DFT results

1T-SnSe₂ in P-3m1, no. 164, +3.38% [11-20]/[0001] shear strain / HSE06+D3 (remark: doubtful: the k-points may have missed a band edge, or a crossing of bands) / calculated band gap: 1.5 eV [observed: unstrained SnSe2 (1T layered hexagonal (trigonal), P-3m1): band gap = 1.0 eV (optical absorption)]
CuAu2Zn in P4/mmm / WC (remark: doubtful: it relaxed to a cell whose proportions differ from the given one's by over 8%) / calculated band gap: 0.0 eV
CuSiAsSe in R3m, no. 160, lattice fixed to that of CuSiAsS / HSE06 hybrid DFT (remark: doubtful) / calculated band gap: 0.4 eV
CdMg₂S₃ in P3m1, no. 156 / DSH / calculated band gap: 4.0 eV
B₄PAsSb₂ in Pmm2, no. 25, at 3 gigapascals / PBEsol+D3(BJ) / calculated band gap: 0.2 eV
Sn₅S₂Se₂Te in R3m, no. 160, ε_biax = -1.2% in the (10-10) plane / r2SCAN meta-GGA (remark: doubtful: the cell's symmetry or starting geometry may have kept it from a lower structure) / calculated band gap: 0.0 eV
NbAs in I4₁md, no. 109, under biaxial strain of +2% in the (110) plane, other dimensions fixed / DFT (PBEsol) / calculated band gap: 0.0 eV [observed: unstrained NbAs (I41md): band gap = 0 eV (a metal, no gap)]
MoWReS₅Te in Cm, no. 8 / HSE06+D3(BJ) / calculated band gap: 0.0 eV
LaAg₂Zn in R-3m, no. 166, lattice fixed to that of SrAg₂Zn / rev-vdW-DF2 / calculated band gap: 0.0 eV
MoAu in P2₁/m, no. 11 / r2SCAN meta-GGA / calculated band gap: 0.0 eV
LaAg₂ in I4/mmm, no. 139 / optB88-vdW / calculated band gap: 0.0 eV
Ti₂TaAlC₂ in P3m1, no. 156 / r2SCAN+rVV10 / calculated band gap: 0.0 eV
Ba₂LaFeO₆ in Fm-3m, no. 225, lattice fixed to that of Ba₂ScFeO₆ / LC-ωPBE / calculated band gap: 7.3 eV
Sr₂Li₂MgO₂Se₂ in I4/mmm, no. 139 / MN15 / calculated band gap: 5.2 eV
Ba₂OsInO₆ in Fm-3m, no. 225 / DFT (PBEsol) (remark: not the ground state) / calculated band gap: 0.2 eV
CdSnSSe in R-3m, no. 166, lattice fixed to that of PbSnSSe / HSE06 hybrid DFT / calculated band gap: 0.9 eV
NbMo₂Se₂Te₄ in P3m1, no. 156, at 4.5 gigapascals / HSE06 hybrid DFT / calculated band gap: 0.0 eV
Tl4Bi in P-3m1 / DFT (PBEsol) / calculated band gap: 0.0 eV
Sc₃N₂ in R-3m, no. 166 / HISS / calculated band gap: 0.0 eV
La2Ru2GeSi in P4mm / PBEsol+DMFT / calculated band gap: 0.0 eV
Ti₂HgCl₄ in C2/m, no. 12 / LDA (VWN) / calculated band gap: 0.2 eV
La₃Y₃Bi₃Te₂Se in Cm, no. 8, at 4 gigapascals / HISS / calculated band gap: 0.0 eV
AgInTe₂ in P-4m2, no. 115 / M06-2X / calculated band gap: 3.1 eV [observed: AgInTe2 (I-42d): band gap = 0.93 eV]
BaSrGa₂Sn₂ in P4mm, no. 99, lattice fixed to that of BaSrGa₂Al₂ / HISS / calculated band gap: 0.0 eV
In₄AlAsBi₄ in R3m, no. 160, lattice fixed to that of In₄AlAsSb₄ / r2SCANh+SOC / calculated band gap: 0.2 eV
VGaF₆ in R-3, no. 148, ε_biax = +1.5% in the (0001) plane / PBEsol+DMFT / calculated band gap: 3.3 eV
Y₃N₂ in R-3m, no. 166 / HSE06+D3(BJ) / calculated band gap: 0.0 eV
Sc2TiO in Cmmm / r2SCAN meta-GGA / calculated band gap: 0.0 eV
ErOF in P4/nmm, no. 129 / HLE17 / calculated band gap: 0.0 eV
Au₂AgZn in P4/mmm, no. 123, at 6 gigapascals / HISS / calculated band gap: 0.0 eV
CuPtAgAl in F-43m, no. 216 / WC / calculated band gap: 0.0 eV
MgGa2S3Se in P1 / DFT (PBEsol) / calculated band gap: 2.4 eV